Computed values

Sn3Ge2C9 (R3m) was studied in PET-OMat-S (machine-learned potential), where its volume equals 12 Å³ per atom. Within CHGNet 0.3.0 (machine-learned potential), Ba$_{2}$ScNbO$_{6}$ (P4/mmm) (at 7.5 GPa) is found to have a volume of 14 Å³ per atom. Ta$_{4}$WN$_{5}$ (P$\bar{6}$m2) (under uniaxial strain of -2% in the [0001] direction) was studied in PET-OMat-S (machine-learned potential), where its volume equals 11 Å³ per atom. Hf3TiAl2C2 (P3m1) (+1.5% biaxial strain in the (10-10) plane) was studied in GGA-PBEsol, where its volume equals 16 Å³ per atom. Within Tersoff (force field), SiO2 (C2) (+1% biaxial strain in the (001) plane) is found to have a volume of 19 Å³ per atom. Experiment gives unstrained SiO2 (P3121) a volume of 12.58 Å³/atom (diffraction). W$_{4}$Se$_{5}$Te$_{3}$ (Cm) ((100) biaxial strain, ε = +1.6%) was studied in PET-OMAD-S+D3(BJ) (machine-learned potential), where its volume equals 21 Å³ per atom. Within PET-OMat-S (machine-learned potential), LaAgOS (P3m1) is found to have a volume of 22 Å³ per atom. In the lab, LaAgOS (P4/nmm) shows a volume of 18.74 Å³/atom (diffraction). Within DFT-LDA, HfZrCl$_{4}$F$_{4}$ (P2) is found to have a volume of 19 Å³ per atom. w-BN (P63mc) (+3% biaxial strain in the (0001) plane) was studied in DFT-LDA, where its volume equals 6 Å³ per atom. Experiment gives unstrained BN (F-43m) a volume of 5.91 Å³/atom (diffraction). Within GGA-PBEsol, Zr$_{2}$Zn (I4/mmm) is found to have a volume of 19 Å³ per atom. Within GGA-PBE, ScZr$_{3}$Si$_{4}$ (Imm2) is found to have a volume of 18 Å³ per atom. Ge$_{5}$Si$_{11}$ (Pm) was studied in r²SCAN, where its volume equals 21 Å³ per atom. Within PET-OMat-S (machine-learned potential), TeMoN3F3 (Cm) is found to have a volume of 25 Å³ per atom. Within GGA-PBEsol, PdSi (P2$_{1}$3) is found to have a volume of 14 Å³ per atom. Measurements on PdSi (Pnma) find a volume of 14.65 Å³/atom (diffraction). Within GGA-PBEsol, rock salt CaTe (Fm$\bar{3}$m) (under uniaxial strain of -1% in the [001] direction) is found to have a volume of 31 Å³ per atom. When unstrained CaTe (Fm-3m) is measured, the volume is 31.93 Å³/atom (diffraction). Within GFN1-xTB (tight binding), GaAlP$_{2}$ (P$\bar{4}$m2) is found to have a volume of 22 Å³ per atom.